## CoNiGeSi3 (space group R3m), +1.6% uniaxial strain along [0001]
GGA-PBEsol results
volume: 13.3 Å³ per atom

## titanium disulfide (space group P6₃mc), +0.8% biaxial strain in the (0001) plane
r2SCAN+D3(BJ) results
frequency of the lowest Γ-point optical mode (negative values denote imaginary frequencies): 29.17 1/cm

## Na₄OBrI (space group I4mm)
HSE06 results
lattice parameter along the a axis: 4.588 Å
c lattice constant: 15.58 Å
theoretical density: 3.187 g cm⁻³
mean nearest-neighbour distance: 2.525 Å

## Heusler MnCo₂Sn, -3% uniaxial strain along [110]
LDA results
net spin moment: 1.25 Bohr magnetons per atom
expt.: unstrained MnCo2Sn (L2_1 Heusler, Fm-3m): saturation moment per atom = 1.25 μB (magnetic measurements)

## InGeO₃ (space group P3̄1m)
GGA-PBEsol results
average ε∞: 4.251
long-wavelength index of refraction (isotropic average): 2.062

## RhO2F6 (space group P-1), at 8 GPa
rVV10 results
frequency of the lowest Γ-point optical mode (negative values denote imaginary frequencies): 131.6 1/cm

## Ca₂Cu₂PAs (space group P6̄m2)
HSE06 results
calculated direct band gap: 1.406 eV
GH: 50.56 GPa
aggregate Young's modulus Y (VRH): 122.5 GPa
elastic constant C11: 178.0 GPa
elastic constant C12: 47.33 GPa
elastic constant C13: 30.52 GPa

## CsCl-type PdIn, +0.75% uniaxial strain along [111]
r²SCAN results
frequency of the lowest Γ-point optical mode (negative values denote imaginary frequencies): 133.0 1/cm

## D022 VPt₃, +1% biaxial strain in the (100) plane
PBEsol+DMFT results
calculated band-gap energy: 0.00 eV

## lithium peroxide (space group C2/m)
WC results
volume: 9.1 Å³ per atom
expt.: LiO (P63/mmc): volume = 8.47 Å³/atom (diffraction)

## Cu₃AlNi₂ (space group P3m1)
GGA-PBEsol results
frequency of the lowest Γ-point optical mode (negative values denote imaginary frequencies): 70.02 1/cm

## rhenium diboride (space group R3̄m), +1.6% biaxial strain in the (10-10) plane
rev-vdW-DF2 results
mean density of states in a window of roughly ±0.2 eV centred on EF: 0.297 states/eV per atom
strain energy: 9.033 meV/atom
average in-plane stress (tensile positive): 9.437 GPa

## Nb2Cr3Co (space group R-3m)
GGA-PBEsol results
theoretical density: 8.437 g cm⁻³
mean nearest-neighbour distance: 2.515 Å
lattice parameter along the a axis: 4.723 Å
c lattice constant: 12.25 Å
mean bond length between the Cr site and its 6 nearest neighbours: 2.393 Å

## GaBP2 (space group R3m), +3% uniaxial strain along [1-100]
r2SCAN+D3(BJ) results
volume: 15.9 Å³ per atom

## CaPdAl6 (space group P4/mmm)
r²SCAN results
remark: without LO-TO splitting
highest phonon wavenumber at q = 0 (without LO–TO splitting): 402 1/cm

## CuHg₂InSe₄ (space group I4̄2m)
r²SCAN results
theoretical density: 6.894 g cm⁻³
mean nearest-neighbour distance: 2.510 Å
lattice parameter along the a axis: 5.957 Å
c lattice constant: 12.16 Å
mean bond length between the In site and its 4 nearest neighbours: 2.627 Å